Pd2AuNiSn4 (P-3m1); GGA-PBEsol (remark: without LO-TO splitting); highest phonon wavenumber at q = 0 (without LO–TO splitting) 240 cm-1
Mg2C3 (Pnnm), -2% biaxial strain in the (001) plane; HSE; computed direct band gap 3.827 eV; hole effective mass (harmonic mean over directions) 1.205 mₑ; E_strain 6.554 meV per atom; average of the two in-plane principal stresses (tension taken as positive) -4.104 GPa
C24H12Cl6 (P-1); rVV10 (remark: doubtful); hole effective mass (harmonic mean over directions) 3.676 mₑ
Al3In2As3Sb2 (Imm2); r²SCAN; mean atomic volume 27.5 Å³/atom
carbon dioxide (R-3m); r2SCAN+D3(BJ); median optical excitation energy 9.986 eV
Pb3SiC (Ima2); r²SCAN; mean atomic volume 23.3 Å³/atom
CuGe2O5 (P-1); GGA-PBEsol; largest on-site spin moment 0.614 μB
Co (Pm-3n); r²SCAN; mean atomic volume 10.9 Å³/atom; vs experiment: Co (Fm-3m): volume = 11.13 Å³/atom (diffraction)
MnLi2Cl4 (I-42m), spin spiral, turn angle 120°; GGA-PBEsol; net magnetic moment μ 0.00 μB/atom
chromium titanium aluminium carbide (P63/mmc), external pressure of 10 GPa; r²SCAN; net magnetic moment μ 0.47 μB/atom
VZnGa (P63/mmc), at 1.5 GPa; PBEsol+D3(BJ)-ATM; net magnetic moment μ 0.32 μB/atom
YMg3Te4 (Cmmm); PET-OMAD-S (machine-learned potential); mean atomic volume 26.6 Å³/atom
monostrontium ruthenate (P21/m); r²SCAN; VRH shear modulus G 73.44 GPa; polycrystalline Young's modulus (Hill) 188.0 GPa; isotropic Poisson ratio (VRH) 0.280; speed of sound (longitudinal, polycrystalline) 6.192 km s⁻¹; aggregate shear-wave velocity VS 3.422 km s⁻¹; vs experiment: SrRuO3 (Pnma): shear modulus = 60.1 GPa (sound velocities), Young's modulus = 161 GPa (sound velocities), Poisson's ratio = 0.343 (polycrystal, 97% dense, ultrasonic pulse-echo), longitudinal speed of sound = 6.312 km/s (polycrystal, 295 K, experimental column of Table IV), transverse speed of sound = 3.083 km/s (polycrystal, 295 K, experimental column of Table IV)
Ce2NiGe (P21/m); GGA-PBEsol; E_form -0.49 eV per atom
HfSSe (Pm); r2SCAN+rVV10; computed energy gap 0.78 eV
MgPb2Zn3Te6 (P3m1); GGA-PBEsol; computed direct band gap 1.242 eV
La2NiPdZn (Imm2); MACE-MPA-0 (machine-learned potential) (remark: without LO-TO splitting); highest phonon wavenumber at q = 0 (without LO–TO splitting) 146 cm-1
Sn2NbS5Se (P3m1); rev-vdW-DF2; E_form -0.65 eV per atom
NbMoTiO6 (P-31c); HSE (remark: not the ground state); net magnetic moment μ 0.33 μB/atom
InSb4Te7 (P-3m1); rev-vdW-DF2; mean atomic volume 32.2 Å³/atom
Co4VTi3 (P4/mmm); GGA-PBEsol; crystallographic density Dx 7.144 g/cm³; average nearest-neighbour interatomic distance 2.527 Å; a-axis length 2.929 Å; lattice parameter c 11.65 Å; average distance from the Co site to its first coordination shell 2.635 Å
Zn4AuAgCu6 (I4/mmm); HSE; electronic density of states near the Fermi level (within about 0.4 eV) 0.223 states/eV per atom
MgSnZnSe3 (P3m1); GGA-PBEsol; E_form -0.67 eV per atom
CoMgK2H6 (P-3m1); HSE; B0 21 GPa
In3AlGe4O14 (R-3m); HSE; computed direct band gap 3.450 eV
ε-NbN (P63/mmc), at 6 GPa; TM; electronic density of states near the Fermi level (within about 0.2 eV) 0.510 states/eV per atom
Sn2AuPd9 (P4/mmm); HSE; E_form -0.48 eV per atom
Cd2SiGeP3Sb (P1); GGA-PBEsol; hole effective mass (harmonic mean over directions) 0.154 mₑ
MgCdHg4S2Se4 (P1); GGA-PBEsol; E_form -0.44 eV per atom
NbV2Si (Ama2), +1% biaxial strain in the (100) plane; PET-MAD-S 1.6 (machine-learned potential); mean atomic volume 14.2 Å³/atom
FeO2Br (C2/m), on the lattice of FeO2I; HSE; net magnetic moment μ 0.00 μB/atom
Al3NiCoPdHf3 (P-6); PET-OMat-S (machine-learned potential) (remark: without LO-TO splitting); highest phonon wavenumber at q = 0 (without LO–TO splitting) 319 cm-1